DFT results

PET-OMat-S (machine-learned potential) predicts that monoclinic Nb2W4IrPt (space group #6) has a ΔHf of -0.13 eV per atom.
r2SCAN gives orthorhombic Co2Pd2BiSbAs2 (space group #25) (2/2 superlattice) a cell volume per atom of 17.6 Å3/atom.
rVV10 gives SnPbSSe (space group Pm) (2 + 2 superlattice) (remark: doubtful: the gap is so narrow that the bands may be crossed or inverted) a calculated bandgap energy of 0.14 eV.
PBE predicts that orthorhombic In3AlAs2P2 (space group #38) (1/1 superlattice) has a cell volume per atom of 26.4 Å3/atom.
PET-OMat-S (machine-learned potential) gives trigonal Mn2CoNiSi2 (space group #164) (2/2 superlattice) a ΔHf of -0.44 eV per atom.
PBE predicts that tetragonal Bi4O4TeS (space group #129) (2/2 superlattice) has a D(E) averaged from about 0.4 eV below to about 0.4 eV above EF of 0.052 states/eV per atom.
PBEsol predicts that rhombohedral LaYLuAlO6 (space group #146) (1/1 superlattice) has a calculated bandgap energy of 3.97 eV.
PET-OMat-S (machine-learned potential) gives CoPtGeSi (space group P4mm) a ΔHf of -0.33 eV per atom.
LDA predicts that monoclinic Sn2Ge2SSe2Te (space group #6) (2/2 superlattice) (remark: doubtful: the gap is so narrow that the bands may be inverted) has a me* of 0.32 m_0.
PBEsol predicts that Y3Ge2F (space group P-4m2) has a D(E) averaged from about 0.4 eV below to about 0.4 eV above EF of 0.667 states/eV per atom.
revTPSS gives tetragonal Pb2GeSn (space group #115) a ΔHf of 0.31 eV per atom.
PBEsol predicts that rhombohedral TaWN (space group #160) (1/1 superlattice) has a D(E) averaged from about 0.4 eV below to about 0.4 eV above EF of 0.475 states/eV per atom.
r2SCAN+D3(BJ) gives a free-standing 2D crystal of SnSeTe (two monolayers in the same orientation, tellurium above tellurium) a D(E) averaged from about 0.2 eV below to about 0.2 eV above EF of 0.215 states/eV per atom.
optB86b-vdW predicts that orthorhombic W6ReMo (space group #47) (2/2 superlattice) (remark: doubtful: differences from other cells or methods may come from unequal k-meshes, smearings or other settings) has a D(E) averaged from about 0.4 eV below to about 0.4 eV above EF of 0.638 states/eV per atom.
PET-MAD-S 1.6 (machine-learned potential) gives monoclinic Ag5CuInSn (space group #6) (2/2 superlattice) a cell volume per atom of 17.8 Å3/atom.
PET-OMAD-S (machine-learned potential) predicts that MoWSi4 (space group Pmmn) (2 + 2 superlattice) has a ΔHf of -0.52 eV per atom.
SCAN predicts that orthorhombic AlInGa2N2As2 (space group #25) (1/1 superlattice) has a D(E) averaged from about 0.4 eV below to about 0.4 eV above EF of 0.108 states/eV per atom.
PET-OMat-S (machine-learned potential) gives tetragonal Fe4PdPtNi2 (space group #123) (2/2 superlattice) a cell volume per atom of 12.6 Å3/atom.
BLYP gives CrFeCN (space group P3m1) (2 + 2 superlattice) a magnetic moment per atom of 0.77 μB/atom.
PBE gives monoclinic LuScPBi (space group #10) (1/1 superlattice) a cell volume per atom of 24.1 Å3/atom.
PBE gives tetragonal NiAuZn2 (space group #123) a cell volume per atom of 14.1 Å3/atom.
PBEsol+D3(BJ) predicts that a free-standing 2D crystal of CuAl2S4 (two monolayers in the same orientation, sulfur above sulfur) (remark: doubtful) has a work function Φ of 6.62 eV.
vdW-DF-cx predicts that orthorhombic ZrTaSi2 (space group #31) has a D(E) averaged from about 0.4 eV below to about 0.4 eV above EF of 0.447 states/eV per atom.
LAK gives a sheet of InGaSeTe (remark: doubtful) an ionization energy of 5.07 eV.
PBE+D3(BJ) predicts that a free-standing 2D crystal of WS2 (tungsten disulfide) (two monolayers in the same orientation, sulfur above sulfur) has an ionization energy of 5.50 eV.
r2SCAN predicts that HfTiNb2C2N2 (space group P3m1) (2 + 2 superlattice) has a cell volume per atom of 10.9 Å3/atom.
r2SCAN predicts that NaAgSe (space group P4/mmm) (2 + 2 superlattice) has a cell volume per atom of 23.5 Å3/atom.
PBE gives orthorhombic ScInGaN3 (space group #44) a me* of 0.14 m_0.
PBEsol predicts that M'-YTaO4 (space group P2/c) has a ΔHf of -3.37 eV per atom. When it is measured, the formation enthalpy is -2067 kJ/mol (M' monoclinic, powder, 298 K, oxide melt solution calorimetry with literature oxide enthalpies).
PBE predicts that cubic Nb6IrAu (space group #200) (1/1 superlattice) has a D(E) averaged from about 0.4 eV below to about 0.4 eV above EF of 0.910 states/eV per atom.
revPBE predicts that a free-standing 2D crystal of VSSe (bilayer, one layer rotated by 180°, Se directly above V) has a magnetic moment per atom of 0.20 μB/atom.
r2SCAN predicts that monoclinic Au3CuSb4 (space group #10) has a mean bond length at the Sb site for 6-fold coordination of 2.871 Å.